Compound  Symmetry  Case  Functional  Remark  Result  experiment
Hf3ZrC2N2  R3m  Si substituting for C (next to 3 Hf and 3 Zr), 1 in 8  GGA-PBEsol  -  substitution energy 3.8 eV  -
perovskite calcium ferrate(IV)  Pnma, orthorhombic  (100) face, 5.3 Å film  r2SCAN+rVV10  -  largest spin moment on one atom 2.997 μB  -
ZrSe2I2  -  As_Se (site 1 of 2) in a sheet, 1 in 12  WC  -  net spin moment of the cell 1 μB; largest spin moment on one atom 0.355 μB  -
monoclinic Ru2Co2NiSi10(100) surface  C2/m, monoclinic  9.1 Å film  PET-OMat-S (machine-learned potential)  -  surface energy 1.7 J/m2  -
orthorhombic zinc metasilicate(010) surface  Pnc2, orthorhombic  14.4 Å film  GGA-PBEsol  -  electron affinity 4.0 eV  -
monoclinic RbBeCl3  C2/m, monoclinic  H_i^{×}, 30-atom cell  rev-vdW-DF2  doubtful: differences from other cells or methods may come from unequal k-meshes, smearings or other settings  largest spin moment on one atom 0.335 μB  -
orthorhombic In3P2As  Pmn2_1, orthorhombic  -  MACE-MPA-0 (machine-learned potential)  without LO-TO splitting  highest zone-center phonon 322 cm-1  -
trigonal HfZrTiTe6  P3m1, trigonal  Y_Hf, 1 in 4  r2SCAN+D3(BJ)  -  lattice constant a 3.941 Å; lattice constant c 19.91 Å; mean distance from the doped site to its 6 nearest neighbours 2.978 Å; change in volume per atom 1.231 %  -
tetragonal Y2PdGa(110) surface  P4/mmm, tetragonal  12.4 Å film  HISS  -  work function 3.4 eV  -
trigonal Cd2HgSe2Te  P3m1, trigonal  -  PET-OMAD-S (machine-learned potential)  -  lowest optical phonon at the zone centre (negative if imaginary) 19.58 cm⁻¹  -
layered perovskite Rb2NiF4  -  -  r2SCAN+rVV10  -  computed widest gap near the Fermi level 3.319 eV; computed gap between filled and empty levels 3.319 eV  -
monoclinic Hf4S5Te3  Pm, monoclinic  -  HSE06+D3(BJ)  -  density of states within about 0.4 eV of the Fermi level 0.072 states/eV per atom  -
rhombohedral Na3LaCl6(11-20) surface  R-3, rhombohedral  10.5 Å film  optB86b-vdW  -  electron affinity 3.3 eV  -
tetragonal Hf2ZrNi(110) surface  P4/mmm, tetragonal  11.2 Å film  HSE12  -  computed band gap 0.0 eV  -
tetragonal Ba2ZrSnO6  P4/mmm, tetragonal  v_Ba^{×}, 30-atom cell  HSE  -  computed widest gap near the Fermi level 4.317 eV; computed gap between filled and empty levels 0.000 eV; net spin moment of the cell 2 μB; largest spin moment on one atom 0.237 μB  undoped BaZr0.5Sn0.5O3 (alloy, Pm-3m): band gap 4.2 eV (UV-vis diffuse reflectance at room temperature)
V2NbMoTe8  Pmm2  Hf substituting for V (site 1 of 2), 1 in 4  r2SCAN+rVV10  -  density of states within about 0.4 eV of the Fermi level 0.489 states/eV per atom; spin polarisation near the Fermi level 9.01 %; net spin moment of the cell 5.08 μB; largest spin moment on one atom 1.499 μB  -